First-principles data

At the r²SCAN level, orthorhombic ordered MgS0.5Se0.25Te0.25 (space group Amm2, No. 38) shows a volume of 26.1 A^3/atom.
According to r²SCAN, Ga4AlN4As (space group I-4m2) (at 10 GPa) has a volume of 12.3 A^3/atom.
At the HSE06 level, monoclinic Y2SnSe4 (space group C2/m, No. 12) shows a volume of 29.8 A^3/atom.
According to GGA-PBEsol, trigonal HfZr2SiC4 (space group P3m1, No. 156) (biaxially strained by -1.5% in the (11-20) plane) has a volume of 14.3 A^3/atom.
According to PBE0, tetragonal NaAgC2 (space group P4/mmm, No. 123) has a volume of 19.0 A^3/atom.
According to MS-B86bl, cubic TiPd3Si8 (space group Pm-3m, No. 221) has a volume of 16.5 A^3/atom.
At the r²SCAN level, MgHfF6 (space group Fm-3m) shows a volume of 15.7 A^3/atom.
According to optB88-vdW, HfNbSn (space group I4mm) has a volume of 20.9 A^3/atom.
According to LDA, monoclinic ScSbSe3 (space group P21/m, No. 11) has a volume of 25.0 A^3/atom.
At the rVV10 level, BiAsSe (space group C2/m) (at 1.5 GPa) shows a volume of 28.0 A^3/atom.
At the HSE06 level, monoclinic La3Tl3S3Te2Se (space group Cm, No. 8) shows a volume of 33.1 A^3/atom.
According to r²SCAN+rVV10, orthorhombic CdPbGeO4 (space group Pmc21, No. 26) has a volume of 13.7 A^3/atom.
According to optB88-vdW, trigonal Y3SeS2 (space group P-3m1, No. 164) has a volume of 22.0 A^3/atom.
According to HSE06, YRhSi (space group P4/nmm) has a volume of 18.8 A^3/atom.
At the rev-vdW-DF2 level, CoGa2 (space group P4/mmm) shows a volume of 14.8 A^3/atom.
At the GGA-PBEsol level, hexagonal ordered Cd2PtIn0.5Al0.5 (space group P-6m2, No. 187) shows a volume of 19.0 A^3/atom.
At the GGA-PBEsol level, rhombohedral ScTaO2 (space group R3m, No. 160) shows a volume of 11.0 A^3/atom.
According to HSE06+D3(BJ), CuSiO3 (space group Pmma) (-0.5% biaxial strain in the (001) plane) (remark: not the ground state) has a volume of 11.2 A^3/atom. Measurements on unstrained CuSiO3 (R-3) find a volume of 15.50 Å³/atom (diffraction).
At the TM level, TiSiCSn (space group R3m) shows a volume of 17.2 A^3/atom.
At the r²SCAN level, rhombohedral MgCN2 (space group R-3m, No. 166) (+2% uniaxial strain parallel to [0001]) shows a volume of 10.9 A^3/atom.
According to GGA-PBEsol, tetragonal CsNbO3 (space group P4mm, No. 99) has a volume of 17.6 A^3/atom. Experimentally, CsNbO3 (P21/c) has a volume of 18.67 Å³/atom (diffraction).
At the LDA level, orthorhombic Pt2AgZn (space group Pmmm, No. 47) shows a volume of 14.6 A^3/atom.
At the GGA-PBEsol level, tetragonal RhCu (space group I41/amd, No. 141) shows a volume of 12.5 A^3/atom.
According to rVV10, Li2MoBr6 (space group R-3) has a volume of 25.4 A^3/atom.
According to PET-OMAD-S (machine-learned potential), GaAl5P5As (space group Cm) has a volume of 20.8 A^3/atom.
At the r²SCAN level, orthorhombic SrAgAl2Si (space group Imm2, No. 44) shows a volume of 20.8 A^3/atom.
According to r²SCAN, monoclinic NbNi4Ga (space group C2/m, No. 12) (biaxially strained by -2% in the (010) plane) has a volume of 12.0 A^3/atom.
At the HSE06 level, rhombohedral Ni3C (biaxially strained by -1.2% in the (0001) plane) shows a volume of 9.4 A^3/atom.
According to PET-OMat-S+D3(BJ) (machine-learned potential), orthorhombic ordered Cs0.5Rb0.5Te (space group Pmc21, No. 26) (biaxially strained by +1% in the (001) plane) has a volume of 41.8 A^3/atom.
According to HSE06, InGa2Al3N6 (space group P3m1) has a volume of 11.5 A^3/atom.
At the PET-OMat-S (machine-learned potential) level, HfWVN3 (space group Imm2) shows a volume of 10.7 A^3/atom.
At the r²SCAN+D3(BJ) level, monoclinic Se2S (space group C2, No. 5) shows a volume of 26.3 A^3/atom.